DFT results

Compound & Symmetry & System & measured & Method & Remark & Cell volume per atom [Å³ per atom] \\
\hline
monoclinic Ge6SSe3Te2 & #12 & - & - & GGA-PBEsol & - & 22.4 \\
Cu12Sn2SiGe & Fmm2 & - & - & MACE-MPA-0 (machine-learned potential) & - & 13.5 \\
monoclinic HfMoN2O2 & #12 & - & - & r²SCAN & - & 13.8 \\
orthorhombic YSc2In2N5 & #44 & - & - & GGA-PBE & - & 12.8 \\
monoclinic LiInV2O7 & #5 & - & - & PBE+U & - & 13.9 \\
rhombohedral TiWVC2 & #160 & +3.6% biaxial strain in the (0001) plane & - & GGA-PBEsol & - & 11.4 \\
Sc3Y2Al3N8 & Cm & -0.8% biaxial strain in the (010) plane & - & GGA-PBE & - & 11.5 \\
tetragonal Mn3Ag2Cu5 & #123 & - & - & MACE-MPA-0 (machine-learned potential) & - & 14.0 \\
hexagonal La3In & #194 & - & La3In (Pm-3m): volume 32.88 Å³/atom (diffraction) & vdW-DF & - & 34.9 \\
monoclinic In3Ga3S2Se4 & #8 & - & - & SevenNet-0+D3(BJ) (machine-learned potential) & - & 26.4 \\
tetragonal SnZnO2 & #129 & - & - & rev-vdW-DF2 & - & 17.1 \\
TiSi5N8 & I-4 & at 9 GPa & - & PET-MAD-S 1.6+D3(BJ) (machine-learned potential) & - & 9.6 \\
tetragonal K2NaScF6 & #123 & -0.8% biaxial strain in the (110) plane & unstrained K2NaScF6 (Fm-3m): volume 15.20 Å³/atom (diffraction) & PET-OMat-S (machine-learned potential) & - & 15.9 \\
AgCu & P3m1 & - & - & PET-OMAD-S (machine-learned potential) & - & 14.2 \\
2H-WTe2 & - & - & - & optB88-vdW & - & 27.3 \\
monoclinic WMoS2Se2 & #6 & +1.5% biaxial strain in the (001) plane & - & rev-vdW-DF2 & - & 19.6 \\
trigonal TiCr3Al2C2 & #156 & - & - & PET-OMAD-S (machine-learned potential) & - & 11.4 \\
rhombohedral Mg3ZnSn2O8 & #166 & - & - & rigid-ion Morse (force field) & - & 11.5 \\
hexagonal SnSSe & #186 & +1.5% biaxial strain in the (0001) plane & - & PBE+D3(BJ) & - & 24.6 \\
hexagonal CrP & #194 & - & CrP (Pnma): volume 12.47 Å³/atom (diffraction) & SevenNet-l3i5 (machine-learned potential) & doubtful: it relaxed to a cell whose proportions differ from the given one's by over 8% & 11.7 \\
tetragonal PdNi9Al2 & #123 & -2% biaxial strain in the (001) plane & - & EAM (force field) & - & 11.9 \\
monoclinic TiPtIr2Si4 & #6 & -1.5% uniaxial strain along [001] & - & PET-MAD-S 1.6 (machine-learned potential) & - & 14.9 \\
monoclinic MnNi3F8 & #10 & -0.8% biaxial strain in the (001) plane & - & PET-OMat-S (machine-learned potential) & - & 12.0 \\
orthorhombic SnSi3 & #42 & - & - & GGA-PBEsol & - & 24.6 \\
hexagonal Pt6GeSi2 & #174 & +1.5% biaxial strain in the (0001) plane & - & PET-OMat-S (machine-learned potential) & - & 15.3 \\
orthorhombic BaCaTi2O6 & #44 & - & - & GGA-PBE & - & 12.9 \\
GaB3N4 & Imm2 & at 3 GPa & - & LDA & - & 9.3 \\
trigonal MgGeN2 & #156 & - & - & PBE+D3(BJ) & - & 12.3 \\
AuAgSn3 & C2 & +4.5% uniaxial strain along [100] & - & SevenNet-l3i5 (machine-learned potential) & - & 24.5 \\
wurtzite ZnS & P63mc & - & volume 19.81 Å³/atom (diffraction) & RPBE & - & 20.9 \\
hexagonal Sb & #194 & - & volume 25.11 Å³/atom (diffraction) & GGA-PBE & - & 30.2 \\
rhombohedral ScAl3O6 & #146 & - & - & GGA-PBEsol & - & 9.2 \\